Computed values

Formula	Symmetry	lab value	Method	Result
Rb<sub>4</sub>Mn<sub>3</sub>SnCl<sub>12</sub>	Im-3m, no. 229	-	r²SCAN+U+rVV10 shifted to the HSE06 gap	direct optical absorption onset E<sub>onset</sub> at 10 μm⁻¹ 4.34 eV; absorption coefficient at 589 nm from direct transitions 0.00 per μm; limiting efficiency of a 0.5-micrometre-thick solar cell based on the direct absorption spectrum 0.2 %
Ru<sub>2</sub>GaSn	P4/mmm, no. 123	-	r²SCAN	Ru 4d orbital occupancy per atom 7.6; centroid of the occupied Ru 4d PDOS (E<sub>F</sub> = 0) -2.06 eV; Ga 4s orbital occupancy per atom 1.0; centroid of the occupied Ga 4s PDOS (E<sub>F</sub> = 0) -7.30 eV; Ga 4p orbital occupancy per atom 2.0; centroid of the occupied Ga 4p PDOS (E<sub>F</sub> = 0) -3.93 eV
Pd8AlGe2	C2/m	-	r²SCAN	interband contribution to ε<sub>2</sub> at 0.5 eV 79; interband contribution to ε<sub>2</sub> at 0.75 eV 47; interband contribution to ε<sub>2</sub> at 1 eV 29; interband contribution to ε<sub>2</sub> at 1.25 eV 20; interband contribution to ε<sub>2</sub> at 1.5 eV 20; interband contribution to ε<sub>2</sub> at 2 eV 18
La2AgCuO2Te2	P-4m2	-	r²SCAN shifted to the HSE06 gap	n<sub>⊥c</sub> (λ = 589 nm) 2.93; refractive index at 589 nm for light polarized along c 2.92
ScRh<sub>3</sub>B<sub>2</sub>	P6/mmm, no. 191	-	r²SCAN	interband contribution to ε<sub>2</sub> at 0.5 eV 36; interband contribution to ε<sub>2</sub> at 0.75 eV 37; interband contribution to ε<sub>2</sub> at 1 eV 23; interband contribution to ε<sub>2</sub> at 1.25 eV 21; interband contribution to ε<sub>2</sub> at 1.5 eV 16; interband contribution to ε<sub>2</sub> at 2 eV 16
Rb2Ga(IO3)6	R-3	-	r²SCAN	net magnetization 0.03 μ_B/atom
LiPbLaSe3	P21/m	-	r²SCAN+rVV10 shifted to the HSE06 gap	refractive index in the long-wavelength limit 2.81; high-frequency dielectric constant 7.91; n(589 nm) 3.15; long-wavelength Δn 0.059; birefringence Δn at 589 nm 0.099; direct optical absorption onset E<sub>onset</sub> at 1 μm⁻¹ 2.58 eV
Mg2Ag3Au3	Immm	-	r²SCAN	worst-axis ρ<sub>0λ</sub> 12.4 ×10⁻¹⁶ Ω m²
BaSr2PtO6	P21/c	-	r²SCAN	total DOS at the Fermi energy calculated with SOC 0.23 per eV per atom
Pd<sub>6</sub>Ge<sub>2</sub>S	P-62m, no. 189	-	r²SCAN	S 3p orbital occupancy per atom 4.4; centroid of the occupied S 3p PDOS (E<sub>F</sub> = 0) -5.61 eV
V4W3Ru	Pmmm	-	r²SCAN	unscreened free-electron (Drude) plasma energy 5.95 eV; smallest principal value of unscreened ħω_p 5.74 eV; energy of the lowest-lying plasmon 12.10 eV; plasmonic quality factor −ε<sub>1</sub>/ε<sub>2</sub> at 633 nm 0.10; solar-weighted absorptance of an optically thick sample 35 %; light transmittance τ<sub>v</sub> of a 10 nm layer 15 %
Ba<sub>2</sub>Mg	P4/mmm, no. 123	-	r²SCAN	shear modulus G 7.8 GPa; Young's modulus (Y) 19.2 GPa; negative ratio of transverse to axial strain 0.23; volumetric mass density 3.27 g/cm^3; B 11.6 GPa; universal anisotropy index A^U 0.76
Np2BrCl5	Pm	-	r²SCAN+rVV10	net magnetization 0.00 μ_B/atom
Ca<sub>3</sub>TaNb<sub>2</sub>N<sub>6</sub>	C2/m, no. 12	-	r²SCAN	L* 59; a* value -11; CIELAB b* (+ yellow, − blue) -9; CIE 1976 a,b chroma 14
C<sub>13</sub>H<sub>10</sub>O<sub>4</sub>	P-1, no. 2	-	r²SCAN+rVV10	first-neighbor distance r(H–O) 1.04 Å; first-neighbor distance r(C–H) 1.08 Å; first-neighbor distance r(C–O) 1.21 Å; nearest-neighbour C–C distance 1.37 Å
Rb<sub>3</sub>Au<sub>3</sub>Sb<sub>2</sub>	R-3m, no. 166	-	r²SCAN+rVV10	formation energy relative to the convex hull 0.0 meV per atom; E<sub>coh</sub> 2.95 eV/atom; volumetric mass density 7.02 g/cm^3; formation energy with SOC -0.498 eV/atom
Y2As	Cmcm	-	r²SCAN+rVV10	Y 4d orbital occupancy per atom 2.1; centroid of the occupied Y 4d PDOS (E<sub>F</sub> = 0) -1.87 eV; As 4s orbital occupancy per atom 1.5; centroid of the occupied As 4s PDOS (E<sub>F</sub> = 0) -11.27 eV; As 4p orbital occupancy per atom 3.9; centroid of the occupied As 4p PDOS (E<sub>F</sub> = 0) -3.34 eV
thenardite-type silver sulfate	-	formation enthalpy -716 kJ/mol, or -1.06 eV/atom (298.15 K, evaluated thermochemical table)	r²SCAN	E<sub>form</sub> -0.99 eV/atom
Hg<sub>2</sub>ReO<sub>5</sub>(OH)	Cm, no. 8	-	r²SCAN+rVV10	energy separation ΔE to the next valence band 0.07 eV
Li<sub>2</sub>IrIn	F-43m, no. 216	-	r²SCAN	unscreened free-electron (Drude) plasma energy 6.14 eV; energy of the lowest-lying plasmon 5.60 eV; plasmonic quality factor −ε<sub>1</sub>/ε<sub>2</sub> at 633 nm 0.89; solar-weighted absorptance of an optically thick sample 31 %; light transmittance τ<sub>v</sub> of a 10 nm layer 32 %; mean imaginary part of the interband dielectric function from 800 to 2500 nm 30
C<sub>5</sub>H<sub>9</sub>FN<sub>2</sub>O<sub>3</sub>	P2<sub>1</sub>2<sub>1</sub>2<sub>1</sub>, no. 19	-	r²SCAN+rVV10	average QTAIM charge of C 0.83 e; average QTAIM charge of H 0.32 e; average QTAIM charge of O -1.28 e; average QTAIM charge of N -1.27 e; average QTAIM charge of F -0.68 e
CsNaFe<sub>9</sub>(PO<sub>4</sub>)<sub>6</sub>F<sub>2</sub>	P-1, no. 2	-	HSE06	calculated minimum direct energy gap 3.46 eV
Fr(O<sub>2</sub>)<sub>4</sub>	Immm, no. 71	-	r²SCAN	net spin moment with SOC 1.00 μB per formula unit
Cs<sub>3</sub>Sc<sub>2</sub>NpS<sub>6</sub>	C2/m, no. 12	-	r²SCAN+rVV10	electron density-of-states effective mass 0.85 m₀; N<sub>c</sub> at 300 K 2e+19 cm⁻³; energy separation to the next conduction band of the same spin 0.04 eV; hole effective mass m<sub>p</sub>* 4.6 m₀; density-of-states mass m<sub>d</sub>* for holes 4.6 m₀; effective density of states in the valence band at 300 K 2.5e+20 cm⁻³
GaICl	C2/m, no. 12	-	r²SCAN+rVV10 shifted to the HSE06 gap	refractive index in the long-wavelength limit 2.05; high-frequency dielectric constant 4.22; n(589 nm) 2.15; long-wavelength Δn 0.210; birefringence Δn at 589 nm 0.264; Abbe no. 14
SrMg<sub>3</sub>In	P2<sub>1</sub>/m, no. 11	-	r²SCAN	calculated VBM–CBM gap 0.00 eV
YNi<sub>4</sub>B	P6/mmm, no. 191	-	r²SCAN	average QTAIM charge of Y 1.70 e; average QTAIM charge of Ni -0.34 e; average QTAIM charge of B -0.34 e
Mg<sub>3</sub>Rh<sub>2</sub>ZnIn<sub>3</sub>	P-62m, no. 189	-	r²SCAN	interband contribution to ε<sub>2</sub> at 0.5 eV 103; interband contribution to ε<sub>2</sub> at 0.75 eV 62; interband contribution to ε<sub>2</sub> at 1 eV 41; interband contribution to ε<sub>2</sub> at 1.25 eV 34; interband contribution to ε<sub>2</sub> at 1.5 eV 22; interband contribution to ε<sub>2</sub> at 2 eV 15
CaPaAsO<sub>2</sub>	I4mm, no. 107	-	r²SCAN	size of the As NMR quadrupolar coupling C<sub>Q</sub> 28.3 MHz; highest-frequency As NQR line 14.1 MHz; electric field gradient (EFG) V<sub>zz</sub> at oxygen nuclei -2.00 ×10²¹ V/m²; EFG asymmetry parameter η at the O site 0.20; size of the O NMR quadrupolar coupling C<sub>Q</sub> 1.24 MHz; highest-frequency O NQR line 0.369 MHz
CaNi<sub>2</sub>Pt	R-3m, no. 166	-	r²SCAN	modulus of the Ni atomic spin moment with SO coupling 0.52 Bohr magnetons; modulus of the Pt atomic spin moment with SO coupling 0.13 Bohr magnetons; net spin moment with SOC 0.98 μB per formula unit
La2Zn2Ge3	Cmcm	-	r²SCAN	unscreened free-electron (Drude) plasma energy 2.88 eV; smallest principal value of unscreened ħω_p 2.66 eV; energy of the lowest-lying plasmon 14.25 eV; solar-weighted absorptance of an optically thick sample 42 %; light transmittance τ<sub>v</sub> of a 10 nm layer 23 %; spectral extent of optical hyperbolicity 0.00 eV
V4ZnC2As	P-6m2	-	r²SCAN	worst-axis ρ<sub>0λ</sub> 21.7 ×10⁻¹⁶ Ω m²